Calculated properties

[r2SCAN meta-GGA] SrCaMgPAs (space group Cmc21), +1.2% biaxial strain in the (100) plane: average electron effective mass = 0.37 m₀
[rVV10] triclinic C10H9N3 (space group P-1, triclinic), P = 1.5 GPa (remark: doubtful): average electron effective mass = 6.35 m₀
[TPSS] trigonal ordered Ba1.5Ca0.5HfS4 (space group P-3m1, trigonal): average electron effective mass = 0.46 m₀
[r2SCAN meta-GGA] cubic HfAg3KTe4 (space group P-43m, cubic): average electron effective mass = 0.42 m₀
[HSE06 hybrid DFT] RaAs2O6 (space group P-31m), +2.4% uniaxial strain along [1-100]: average electron effective mass = 0.40 m₀
[SCAN+rVV10] tetragonal AuCs5O2Te (space group P4/mmm, tetragonal), +0.75% [001] uniaxial strain: average electron effective mass = 1.01 m₀
[BEEF-vdW] trigonal Zn3Mg3S4Te2 (space group P3m1, trigonal) (remark: doubtful: the gap is so narrow that the bands may be inverted): average electron effective mass = 0.17 m₀
[vdW-DF2] Ag2ZnCl4 (space group Ama2): average electron effective mass = 0.37 m₀
[r2SCAN meta-GGA] orthorhombic K4Cs2I5Br (space group Amm2, orthorhombic), [001]–[010] shear strain: +1.8%: average electron effective mass = 0.37 m₀
[SCAN] Tl2SeCl4Br2 (space group I4/mmm), +3% biaxial strain in the (001) plane, other dimensions held: average electron effective mass = 0.62 m₀
[rev-vdW-DF2] monoclinic C8H4I2O2 (space group C2/c, monoclinic): average electron effective mass = 1.26 m₀
[DFT (PBEsol)] orthorhombic AuAgCs8Br6 (space group Immm, orthorhombic): average electron effective mass = 0.58 m₀
[r2SCAN meta-GGA] normal spinel Al2MgO4, -1.5% (110) biaxial strain, out-of-plane dimension fixed: average electron effective mass = 0.40 m₀
[rVV10] triclinic C8H16N2O8S2 (space group P-1, triclinic), P = 4.5 GPa: average electron effective mass = 3.70 m₀
[r2SCAN meta-GGA] rhombohedral CdK4AsP (space group R3m, rhombohedral), at the lattice parameters of K4ZnAsP: average electron effective mass = 0.28 m₀
[MS2] monoclinic ordered In0.75Ga0.25TaO4 (space group C2, monoclinic), at the lattice parameters of In3GaV4O16 (remark: doubtful): average electron effective mass = 1.08 m₀
[DFT (PBEsol)] tetragonal NbRb2O3F (space group I4mm, tetragonal) (remark: doubtful): average electron effective mass = 0.42 m₀
[rVV10] monoclinic C5H4O3 (space group P2_1/c, monoclinic), P = 6 GPa: average electron effective mass = 2.31 m₀
[rev-vdW-DF2] β-TeO2, uniaxial [001] strain of +1.6%, laterally clamped: average electron effective mass = 0.51 m₀
[TASK] trigonal In6Te2Se3S (space group P3m1, trigonal): average electron effective mass = 0.16 m₀
[BLYP] orthorhombic ordered MgS0.25Se0.5Te0.25 (space group Ama2, orthorhombic): average electron effective mass = 0.22 m₀
[HLE16] triclinic C10H12O8 (space group P-1, triclinic), P = 2 GPa (remark: doubtful): average electron effective mass = 8.69 m₀
[r2SCAN meta-GGA] AlGaS3 (space group Pmm2), on the lattice of AlGaSe3: average electron effective mass = 0.37 m₀
[HSE06 hybrid DFT] Bi2O2Se (space group I4/mmm), -1.6% uniaxial strain along [100]: average electron effective mass = 0.19 m₀ [observed: unstrained Bi2O2Se (body-centred tetragonal, I4/mmm): electron mass = 0.14 m_e (single crystal, in the basal plane, 10 K, ARPES)]
[BLYP] Sn3GeO8 (space group C222): average electron effective mass = 0.24 m₀
[rev-vdW-DF2] monoclinic Ga2STe2 (space group C2/m, monoclinic), [001]–[010] shear strain: +1.2%: average electron effective mass = 0.28 m₀
[DFT-LDA] wurtzite ZnTe (space group P6_3mc, hexagonal), -1% [11-20] uniaxial strain: average electron effective mass = 0.08 m₀ [observed: unstrained ZnTe (F-43m): electron mass = 0.13 m_e]
[r2SCAN meta-GGA] CsK3S2 (space group P-4m2): average electron effective mass = 0.37 m₀
[mBEEF] monoclinic Sn2CoAu4S7 (space group C2, monoclinic) (remark: not the ground state; doubtful): average electron effective mass = 3.82 m₀
[EV93] NiPbCl6 (space group R-3): average electron effective mass = 0.85 m₀
[TASK] trigonal GeSeO (space group P3_1, trigonal): average electron effective mass = 0.49 m₀
[r2SCAN+D3(BJ)] triclinic C20H17ClN2O4 (space group P1, triclinic), P = 4.5 GPa (remark: doubtful): average electron effective mass = 4.71 m₀